DFT results

Q: What does DFT (r2SCAN) give for Nb$_{6}$Mn$_{4}$CoPd in I4/mmm, no. 139 (remark: without LO-TO splitting)?
A: The highest Γ-point phonon frequency is 259 cm^-1.

Task: estimate the r2SCAN+rVV10 result for Ti$_{3}$ReNi$_{2}$ in P4/mmm, no. 123 (under uniaxial strain of -3% in the [100] direction).
Answer: cell volume per atom 13.7 A^3/atom

Task: estimate the MACE-MPA-0 (machine-learned potential) result for ordered In$_{0.5}$Ga$_{0.25}$Al$_{0.25}$P$_{0.75}$Sb$_{0.25}$ in Cm, no. 8.
Answer: enthalpy of formation -0.27 eV atom⁻¹

Task: estimate the DFT (r2SCAN) result for Cd$_{2}$HgSe$_{3}$ in Cc, no. 9.
Answer: calculated band gap 0.45 eV

Task: estimate the hybrid DFT (HSE06) result for PdAuNiSn$_{2}$ in P3m1, no. 156 (+1% equibiaxial strain in (10-10), other strain components zero).
Answer: density of electronic states g(E) within roughly 0.2 eV on either side of the Fermi level 0.275 states/eV per atom, total energy per atom referenced to zero strain 3.020 meV/atom and mean in-plane normal stress in the tension-positive convention 2.525 GPa

Q: What does DFT (r2SCAN) give for Cr$_{6}$PdPtN$_{2}$ in Fm-3m, no. 225 (strained +2.25% in shear between [001] and [110]) (remark: doubtful: two programs disagree under PBEsol)?
A: The density of electronic states g(E) within roughly 0.2 eV on either side of the Fermi level is 0.800 states/eV per atom, the largest local magnetic moment (spin contribution) is 1.735 Bohr magnetons and the total energy per atom referenced to zero strain is -69.42 meV/atom.

Q: What does hybrid DFT (HSE06) give for Mg$_{2}$NiCu$_{3}$ in R-3m, no. 166?
A: The compression modulus is 96 GPa.

Task: estimate the PBEsol+U result for wurtzite ZnSe in P63mc.
Answer: low-frequency dielectric constant 9.8
In the lab, ZnSe (zincblende, F-43m) shows a static permittivity of 9.2.

Task: estimate the DFT-PBEsol result for PNO in P3$_{2}$, no. 145.
Answer: cell volume per atom 11.3 A^3/atom

Q: What does rVV10 give for ordered Hf$_{0.5}$Zr$_{0.5}$S$_{1.5}$Se$_{0.5}$ in Pm, no. 6?
A: The compression modulus is 38 GPa.

Task: estimate the DFT (r2SCAN) result for ordered Ba$_{0.25}$Sr$_{0.75}$O in Pm-3m, no. 221.
Answer: calculated minimum direct band gap 2.917 eV

Task: estimate the hybrid DFT (HSE06) result for LaAu4ZnIn in I-4m2.
Answer: minimum optical phonon frequency ω$_{min}$ at the Γ point (imaginary modes negative) 24.80 cm^-1

Q: What does PET-OMAD-S (machine-learned potential) give for InGa2P2As in Cm?
A: The Debye characteristic temperature from elastic data is 319.1 K.

Q: What does r2SCAN+D3(BJ)-ATM give for Na$_{2}$LiNb$_{3}$O$_{6}$ in Cm, no. 8 (remark: doubtful: it includes the strain energy of another functional's geometry)?
A: The enthalpy of formation is -2.51 eV atom⁻¹.

Q: What does DFT-PBEsol give for CaBi$_{2}$TiO$_{6}$ in R3, no. 146 (at p = 6 GPa)?
A: The low-frequency dielectric constant is 33.5.

Q: What does hybrid DFT (HSE06) give for ordered Ge$_{0.25}$Sn$_{0.625}$Si$_{0.125}$ in Cmm2, no. 35 (+3% (001) biaxial strain)?
A: The density of electronic states g(E) within roughly 0.2 eV on either side of the Fermi level is 0.066 states/eV per atom, the total energy per atom referenced to zero strain is 14.67 meV/atom and the mean in-plane normal stress in the tension-positive convention is 2.261 GPa.

Task: estimate the SevenNet-0 (machine-learned potential) result for Ni$_{3}$CuAl$_{4}$ in P4/mmm, no. 123.
Answer: C$_{44}$ 38.18 GPa, Poisson's ratio (Hill) 0.392, polycrystalline longitudinal elastic wave velocity v$_{l}$ 5.632 km s⁻¹, v$_{t}$ (polycrystal) 2.378 km s⁻¹ and Debye characteristic temperature from elastic data 345.7 K

Q: What does DFT-PBEsol give for La$_{2}$PdGa in Amm2, no. 38 (remark: doubtful)?
A: The dimensionless electron–phonon coupling λ$_{el}$-ph is 1.518 and the electron mean free path at 300 K is 0.942 nm.

Q: What does DFT (LDA) give for HfSe2 in R-3m (+1.5% biaxial strain in the (0001) plane)?
A: The calculated band gap is 0.17 eV.
Measurements on unstrained HfSe2 (CdI2 type, P-3m1) find a band gap of 1.13 eV (indirect, optical absorption).

Task: estimate the PET-OMAD-S (machine-learned potential) result for chalcopyrite copper aluminium disulphide (-3% (110) biaxial strain) (remark: without LO-TO splitting).
Answer: highest Γ-point phonon frequency 451 cm^-1
In experiments on unstrained CuAlS2 (I-42d), the highest zone-centre phonon is 446 cm⁻¹ (single crystal, 300 K, Raman scattering).

Task: estimate the hybrid DFT (HSE06) result for La$_{2}$SSe$_{2}$ in Immm, no. 71.
Answer: calculated minimum direct band gap 2.387 eV

Q: What does DFT (LDA) give for InCu in P6$_{3}$/mmc, no. 194 (at p = 5 GPa)?
A: The density of electronic states g(E) within roughly 0.2 eV on either side of the Fermi level is 0.430 states/eV per atom and the mean Fermi velocity ⟨v$_{F}$⟩ is 10.40 10⁵ m/s.

Q: What does DFT-PBEsol give for Cd2Mg2STe2Se in Amm2?
A: The minimum optical phonon frequency ω$_{min}$ at the Γ point (imaginary modes negative) is 30.53 cm^-1.

Task: estimate the HISS result for AgCuHgSiS$_{4}$ in I-4, no. 82 (remark: doubtful).
Answer: harmonic average of the effective mass of holes over crystal directions 0.530 m_e

Q: What does DFT (r2SCAN) give for ordered Ga$_{0.75}$Al$_{1.25}$AsBi in R3m, no. 160?
A: The enthalpy of formation is -0.20 eV atom⁻¹.

Task: estimate the DFT (LDA) result for ordered YScSe$_{1.5}$S$_{0.5}$ in Pm, no. 6.
Answer: density of electronic states g(E) within roughly 0.2 eV on either side of the Fermi level 0.282 states/eV per atom

Q: What does DFT (r2SCAN) give for PdAu$_{2}$Sn$_{4}$ in R-3m, no. 166 (under uniaxial strain of +2% in the [0001] direction)?
A: The average lateral strain is -0.691 %.

Task: estimate the hybrid DFT (HSE06) result for Al6BAs7 in R3m (on the lattice of Al6BP7).
Answer: calculated band gap 1.37 eV

Q: What does hybrid DFT (HSE06) give for BaZnAsH in P3m1, no. 156?
A: The conduction-band effective mass is 0.20 m_e.

Task: estimate the rev-vdW-DF2 result for zinc germanium diarsenide in P-4m2, no. 115.
Answer: density of electronic states g(E) within roughly 0.2 eV on either side of the Fermi level 0.061 states/eV per atom

Q: What does hybrid DFT (HSE06) give for LuGe$_{2}$TaO$_{8}$ in I-4, no. 82 (remark: doubtful: it includes the strain energy of another functional's geometry)?
A: The enthalpy of formation is -2.52 eV atom⁻¹.

Task: estimate the r2SCAN+SOC result for LaHfCu$_{2}$ in P4/mmm, no. 123 (remark: doubtful: it includes the strain energy of another functional's geometry).
Answer: enthalpy of formation -0.10 eV atom⁻¹